Calculations on Ir3AgCu4Al8 in Cm, #8 (under biaxial strain of +1% in the (100) plane, other dimensions fixed) with DFT (PBE) yield a density of states N(E) averaged over approximately E_F ± 0.4 eV of 0.317 states/eV per atom, a strain energy of 2.852 meV/atom and a mean in-plane stress (negative in compression) of 2.942 GPa.

Calculations on infinite-layer SrFeO2 (FM) with optB88-vdW yield a density of states N(E) averaged over approximately E_F ± 0.4 eV of 0.478 states/eV per atom, a spin polarisation near the Fermi level of -67.72 % and a maximum spin magnetic moment on a single atom of 2.929 μB. In experiments on SrFeO2 (P4/mmm), the ordered moment is 3.6 μB (for Fe, 10 K, neutron powder diffraction).

With DFT (PBEsol), we obtain for V2TaMoS8 in P-6m2 a density of states N(E) averaged over approximately E_F ± 0.4 eV of 0.419 states/eV per atom, a spin polarisation near the Fermi level of -15.82 % and a maximum spin magnetic moment on a single atom of 0.933 μB.

Calculations on ordered LiGaS0.75Se1.25 in P3m1, #156 with optB86b-vdW yield a density of states N(E) averaged over approximately E_F ± 0.4 eV of 0.328 states/eV per atom.